DFT results

Within r2SCAN meta-GGA, Bi₂KCsO₄ (C2) is found to have a r2SCAN gap without the coupling of 2.55 eV.

Within r2SCAN meta-GGA, C17H12N2O3 (Cc) is found to have a r2SCAN gap without the coupling of 2.34 eV.

Within r2SCAN meta-GGA, InAg₂NaF₆ (P2₁/c) is found to have a r2SCAN gap without the coupling of 2.12 eV.

Within r2SCAN meta-GGA, inverse spinel Ga₂MgO₄ (Imma) is found to have a r2SCAN gap without the coupling of 3.45 eV.

VNa₅O₄F₂ (Amm2) was studied in r2SCAN meta-GGA, where its r2SCAN gap without the coupling equals 4.34 eV.

CdNa₄Si₂Se₆ (C2) was studied in r2SCAN meta-GGA, where its r2SCAN gap without the coupling equals 2.80 eV.

AlCsAs₂O₇ (P1̄) was studied in r2SCAN meta-GGA, where its r2SCAN gap without the coupling equals 4.20 eV.

Within r2SCAN meta-GGA, BaLaCuTe2Se (Cmcm) is found to have a r2SCAN gap without the coupling of 1.05 eV.

Within r2SCAN meta-GGA, SrGeO3 (Pm-3m) is found to have a r2SCAN gap without the coupling of 0.95 eV. When it is measured, the band gap is 2.8 eV (cubic perovskite).

Within r2SCAN meta-GGA, InHgSCl (R3m) is found to have a r2SCAN gap without the coupling of 1.30 eV.

Within r2SCAN meta-GGA, LiRhP2O7 (P21) is found to have a r2SCAN gap without the coupling of 1.94 eV.

LiBr·H₂O (Pmma) was studied in r2SCAN meta-GGA, where its r2SCAN gap without the coupling equals 5.18 eV.

InSbTe₃ (Pnma) was studied in r2SCAN meta-GGA, where its r2SCAN gap without the coupling equals 0.61 eV.

Within r2SCAN meta-GGA, C₁₄H₁₃Ag₂NO₅P₂ (P1̄) is found to have a r2SCAN gap without the coupling of 2.93 eV.

Within r2SCAN meta-GGA, MgCdGe2As4 (I-4) is found to have a r2SCAN gap without the coupling of 0.79 eV.

C₄H₇NO₆ (P2₁/c) was studied in r2SCAN meta-GGA, where its r2SCAN gap without the coupling equals 3.72 eV.

BaAl2Br8 (P2/c) was studied in r2SCAN meta-GGA, where its r2SCAN gap without the coupling equals 4.90 eV.

Within r2SCAN meta-GGA, Cs₂GeF₆ (Fm3̄m) is found to have a r2SCAN gap without the coupling of 7.37 eV.

Within r2SCAN meta-GGA, CdCaBr₄ (C2/m) is found to have a r2SCAN gap without the coupling of 3.63 eV.

Within r2SCAN meta-GGA, LuAsP₄ (P2₁/m) is found to have a r2SCAN gap without the coupling of 0.44 eV.

ScK₅O₄ (Pmmn) was studied in r2SCAN meta-GGA, where its r2SCAN gap without the coupling equals 2.67 eV.

(NH₃OH)₂SiF₆·2H₂O (C2/c) was studied in r2SCAN meta-GGA, where its r2SCAN gap without the coupling equals 7.15 eV.

Within r2SCAN meta-GGA, CsCa(CO3)F (P-62m) is found to have a r2SCAN gap without the coupling of 5.20 eV.

C₈H₂₄InPSi₂ (P1̄) was studied in r2SCAN meta-GGA, where its r2SCAN gap without the coupling equals 4.36 eV.